Simulation summary

Hg2TeS (P1); MVS; calculated lowest direct band-gap energy E_dir 1.558 eV
Pb2AlNbO6 (Fm-3m, #225); HSE06 hybrid DFT; calculated lowest direct band-gap energy E_dir 3.760 eV; directionally averaged hole effective mass (harmonic mean) 0.424 m_e; G_Hill 98.64 GPa; Hill-averaged Young's modulus 252.1 GPa; c11 289.6 GPa; c12 138.9 GPa
Pb4CdS4Se (R3m, #160), in the unit cell of Pb4GeS4Se; DFT (PBEsol); calculated lowest direct band-gap energy E_dir 0.363 eV
delafossite YCuO2 (R-3m, #166); RS-DDH+SOC; calculated lowest direct band-gap energy E_dir 4.435 eV
Sb2SSe2 (R3m, #160); DFT-LDA; calculated lowest direct band-gap energy E_dir 0.380 eV; vs observed: Sb2SSe2 (alloy, Pnma): band gap 1.25 eV (nanostructure, optical absorption)
CdSiP2 chalcopyrite, (001) in-plane biaxial strain of -0.75%; r2SCAN meta-GGA; calculated lowest direct band-gap energy E_dir 1.680 eV; vs observed: unstrained CdSiP2 (chalcopyrite, I-42d): smallest direct gap 2.65 eV (293 K, thermoreflectance)
SrPdBr6 (R-3m, #166); r²SCAN0; calculated lowest direct band-gap energy E_dir 1.996 eV
LiBSe2 (I-42d, #122); evGW0@PBEsol; calculated lowest direct band-gap energy E_dir 3.101 eV; median photon energy of the optical transitions 7.124 eV
Sr2PbB3P3O15 (C2, #5); HSE06 hybrid DFT; calculated lowest direct band-gap energy E_dir 6.859 eV
K2SrCd2Te4 (C2/m, #12), (010) in-plane biaxial strain of -2.4%; sX-LDA; calculated lowest direct band-gap energy E_dir 1.525 eV
ZrO2 (Pbcn); HSE06 hybrid DFT; calculated lowest direct band-gap energy E_dir 5.990 eV; vs observed: ZrO2 (monoclinic, P21/c): smallest direct gap 5.3 eV (electron energy loss spectroscopy)
NaP3O8 (C2/m), -3% uniaxial strain along [001]; HSE06 hybrid DFT; calculated lowest direct band-gap energy E_dir 6.924 eV
antifluorite Li2Te; PBE0; calculated lowest direct band-gap energy E_dir 4.692 eV
RbCaH3 (Pm-3m); AK13; calculated lowest direct band-gap energy E_dir 6.010 eV
sulvanite-type Cu3VSe4, P-43m starting geometry; HSE12s; calculated lowest direct band-gap energy E_dir 2.011 eV
PbSiN2 (I-42d, #122), in the unit cell of CaSiN2; HSE12; calculated lowest direct band-gap energy E_dir 1.834 eV